{"formula": "MgB2CrO6", "sg": "R-3", "xc": "PBE+U", "length of lattice vector a [angstrom]": 4.649, "c [angstrom]": 14.60}
{"formula": "MoTiC", "sg": "P31m", "case": "on the lattice of HfMoC", "xc": "GGA-PBEsol", "DOS within ~0.2 eV of E_F [states/eV per atom]": 0.705}
{"formula": "SiCO4", "sg": "P63mc", "xc": "GGA-PBEsol", "conduction-band effective mass [m0]": 0.63}
{"formula": "ordered Mg0.5Zn0.5Se", "sg": "P3m1", "case": "+2.4% biaxial strain in the (0001) plane", "xc": "HSE", "calculated band gap [eV]": 2.37}
{"formula": "vacancy-ordered double perovskite HfRb2Cl6", "xc": "HSE", "calculated band gap [eV]": 5.07}
{"formula": "GaInO3", "sg": "I4/mcm", "case": "at 12 GPa", "observed": "GaInO3 (β-Ga2O3 type, C2/m) at ambient pressure: band gap = 3.3 eV (approximate)", "xc": "PBE0@PBE", "remark": "doubtful: the pseudopotential, basis or grid may have caused an error", "calculated E_g (direct) [eV]": 2.572}
{"formula": "W3NbSe8", "sg": "P-6m2", "xc": "LDA", "remark": "doubtful: it includes the strain energy of another functional's geometry", "formation enthalpy [eV atom⁻¹]": -0.65}
{"formula": "CaBe2Ge2-type Pt2SrAs2", "case": "+1.5% biaxial strain in the (001) plane", "xc": "MACE-MPA-0 (machine-learned potential)", "cell volume per atom [Å3/atom]": 20.8}
{"formula": "tetrataenite (FeNi)", "observed": "FeNi (alloy, Fm-3m): ordered moment = 2.6 μB (for Fe, neutron diffuse scattering)", "xc": "WC", "DOS within ~0.2 eV of E_F [states/eV per atom]": 0.643, "mean magnitude of the group velocity on the Fermi surface [10⁵ m/s]": 4.538, "spin polarisation near the Fermi level [%]": -24.98, "maximum local spin moment [μ_B]": 2.519}
{"formula": "3R-GaSe", "case": "-3% biaxial strain in the (0001) plane", "observed": "unstrained GaSe (γ, R3m): highest zone-centre phonon = 307.4 cm⁻¹ (single crystal, 298 K, A1 mode, Raman scattering)", "xc": "PBE+D3(BJ)", "remark": "without LO-TO splitting", "highest Γ-point phonon frequency [cm-1]": 314}
{"formula": "GeSi5N8", "sg": "I-4", "case": "at 12 GPa", "xc": "LDA", "calculated E_g (direct) [eV]": 3.963}
{"formula": "TiPbBa2O6", "sg": "P4/mmm", "case": "at 8 GPa", "xc": "HSEsol", "calculated band gap [eV]": 1.68}
{"formula": "PtNiGa2", "sg": "P4/mmm", "xc": "AM05", "DOS within ~0.2 eV of E_F [states/eV per atom]": 0.456, "mean magnitude of the group velocity on the Fermi surface [10⁵ m/s]": 6.418}
{"formula": "TiTaAl4", "sg": "Amm2", "case": "-2% uniaxial strain along [010]", "xc": "GGA-PBEsol", "d_max from Ta to its first coordination shell [angstrom]": 2.985, "strain averaged over the two transverse directions [%]": 0.573}
{"formula": "Ti2CaEuO6", "sg": "P4/mmm", "xc": "GGA-PBEsol", "maximum local spin moment [μ_B]": 6.464}
{"formula": "ordered CdSe0.25S0.25Te0.5", "sg": "Pm", "case": "+2.4% biaxial strain in the (001) plane", "xc": "GGA-PBEsol", "cell volume per atom [Å3/atom]": 30.9}
{"formula": "ordered TiTe0.25S0.75", "sg": "P-6m2", "xc": "r²SCAN", "remark": "doubtful: it includes the strain energy of another functional's geometry", "formation enthalpy [eV atom⁻¹]": -1.31}
{"formula": "AgRbCl2", "sg": "P-3m1", "xc": "GGA-PBE", "formation enthalpy [eV atom⁻¹]": -1.15}
{"formula": "ellisite (Tl3AsS3)", "case": "at 6 GPa", "xc": "GW (G₀W₀@PBEsol)", "calculated E_g (direct) [eV]": 0.736}
{"formula": "TiTaMo6", "sg": "P4/mmm", "case": "at 1.5 GPa", "xc": "GGA-PBE", "DOS within ~0.2 eV of E_F [states/eV per atom]": 0.581}
{"formula": "PbBi2Ca", "sg": "P4/mmm", "case": "+0.5% uniaxial strain along [100]", "xc": "SevenNet-l3i5 (machine-learned potential)", "strain-induced change in total energy [meV atom⁻¹]": 0.016, "applied uniaxial stress (σ > 0 for tension) [GPa]": 0.034}
{"formula": "ordered Hf0.5Zr0.5N", "sg": "P4/mmm", "case": "+3% biaxial strain in the (100) plane, other dimensions held", "xc": "PET-OMAD-S (machine-learned potential)", "strain-induced change in total energy [meV atom⁻¹]": 35.66, "mean biaxial stress (tension positive) [GPa]": 15.57}
{"formula": "AgW4Ta3", "sg": "Pm", "case": "-0.5% uniaxial strain along [010]", "xc": "GGA-PBE", "DOS within ~0.2 eV of E_F [states/eV per atom]": 0.724, "strain-induced change in total energy [meV atom⁻¹]": 0.317, "applied uniaxial stress (σ > 0 for tension) [GPa]": -1.040}
{"formula": "ordered ZrGe0.5Si0.5O4", "sg": "I-4", "case": "+0.8% uniaxial strain along [100]", "xc": "rigid-ion Morse (force field)", "cell volume per atom [Å3/atom]": 10.3}
{"formula": "ZrCo6Ge3Si3", "sg": "P-6m2", "xc": "GGA-PBEsol", "cell volume per atom [Å3/atom]": 12.3}
{"formula": "GaTlTe2", "case": "nanosheet, +1.5% uniaxial strain in its plane, at right angles to a shortest lattice vector, other dimensions held", "xc": "HSE06@PBE", "calculated E_g (direct) [eV]": 1.228}
{"formula": "SnGeO4", "sg": "P21/c", "case": "+1.6% biaxial strain in the (001) plane", "xc": "PET-MAD-S 1.6 (machine-learned potential)", "lowest zone-center optical phonon frequency (negative if imaginary) [cm-1]": 83.24}
{"formula": "As2SeS2", "case": "nanosheet, +2% biaxial strain in its plane", "xc": "RPBE", "CBM depth below vacuum [eV]": 3.67}
{"formula": "CoLaCaO4", "sg": "P212121", "xc": "PBE+U", "formation enthalpy [eV atom⁻¹]": -2.79}
{"formula": "Al8Fe4Ho", "sg": "I4/mmm", "xc": "GGA-PBE", "length of lattice vector a [angstrom]": 8.687, "c [angstrom]": 5.018}
{"formula": "wurtzite InP", "observed": "InP (F-43m): volume = 25.03 Å³/atom (diffraction)", "xc": "LAK", "cell volume per atom [Å3/atom]": 26.7}
{"formula": "RuScGe2", "sg": "Fm-3m", "xc": "GGA-PBE", "remark": "without LO-TO splitting", "highest Γ-point phonon frequency [cm-1]": 228}